DFT results

| Crystal | Case | lab value | Theory | Volume [Å³/atom] |
|---|---|---|---|---|
| orthorhombic FeS$_2$ | at 10 GPa | FeS2 (Pnnm) at ambient pressure: volume 13.61 Å³/atom (diffraction) | LDA | 12 |